Computed values

## rhombohedral Ge1 Sc2 Se6 Si1 (R3, no. 146), (0001) biaxial strain, ε = -3%
r²SCAN+D3(BJ) results
calculated lowest direct band-gap energy E_dir: 1.481 eV

## TiNbCN (P21/m)
PET-OMat-S (machine-learned potential) results
remark: without LO-TO splitting
highest optical phonon frequency at Γ: 653 cm^-1

## tetragonal Ag1 Ge2 Sr1 Zn1 (I-4m2, no. 119)
AM05 results
near-Fermi-level density of states (DOS, window half-width ≈ 0.2 eV): 0.232 states/eV per atom

## tetragonal As1 In4 N1 P2 (P-4m2, no. 115)
r²SCAN+rVV10 results
remark: doubtful: it includes the strain energy of another functional's geometry
heat of formation: -0.2 eV/atom

## orthorhombic C1 N2 Si1 Ti4 (Pmm2, no. 25), lattice parameters set to Mo4SiCN2 values
DFT-HSE06 results
near-Fermi-level density of states (DOS, window half-width ≈ 0.2 eV): 0.353 states/eV per atom

## monoclinic Al4 N3 P1 (Pm, no. 6), +3% biaxial strain in (001), no Poisson relaxation
DFT-PBEsol results
remark: without LO-TO splitting
highest optical phonon frequency at Γ: 665 cm^-1

## monoclinic Pb2 Rb2 S3 (C2/m, no. 12)
HISS results
electron effective mass: 0.79 mₑ

## hexagonal Hf1 Pd2 Zn1 (P63/mmc, no. 194)
DFT-PBEsol results
stiffness matrix element C33: 261.2 GPa
stiffness matrix element C44: 39.01 GPa
Poisson's ratio (Hill): 0.365
polycrystalline longitudinal sound velocity: 4.458 km/s
transverse elastic wave velocity in the polycrystal: 2.052 km/s
θ_D from elastic constants: 270.9 K

## tetragonal Cu1 La1 Ni1 P2 (I-4m2, no. 119)
DFT (LDA) results
atomic volume: 15 Å³ per atom

## TiMo5 (Cmmm)
LDA (VWN) results
near-Fermi-level density of states (DOS, window half-width ≈ 0.2 eV): 0.482 states/eV per atom

## rhombohedral Br6 Li2 Na1 P1 (R-3, no. 148)
PBEsol+D3(BJ) results
directionally averaged hole effective mass (harmonic mean): 2.028 mₑ

## AlB2-type MgB2 (P6/mmm, no. 191), -1.5% [11-20] uniaxial strain
DFT-r2SCAN results
calculated band gap: 0.0 eV
expt.: unstrained MgB2 (P6/mmm): band gap = 0 eV (a metal, no gap)

## LiBeP (P4/nmm)
LDA (VWN) results
electron effective mass: 0.32 mₑ

## Ti4AlC2S (P-6m2)
HSE12s results
near-Fermi-level density of states (DOS, window half-width ≈ 0.2 eV): 0.192 states/eV per atom
shear modulus (VRH average): 147.2 GPa
aggregate Young's modulus Y (VRH): 344.9 GPa
stiffness matrix element C11: 377.6 GPa
stiffness matrix element C12: 77.65 GPa
stiffness matrix element C13: 80.15 GPa

## Sn5S2Se2Te (R3m), +2.4% biaxial strain in the (10-10) plane
SCAN+rVV10 results
remark: doubtful: the gap is so narrow that the bands may be crossed or inverted
calculated lowest direct band-gap energy E_dir: 0.232 eV

## tetragonal P1 Pt3 Y1 (P4mm, no. 99), (001) biaxial strain, ε = -1%
DFT-r2SCAN results
remark: without LO-TO splitting
highest optical phonon frequency at Γ: 449 cm^-1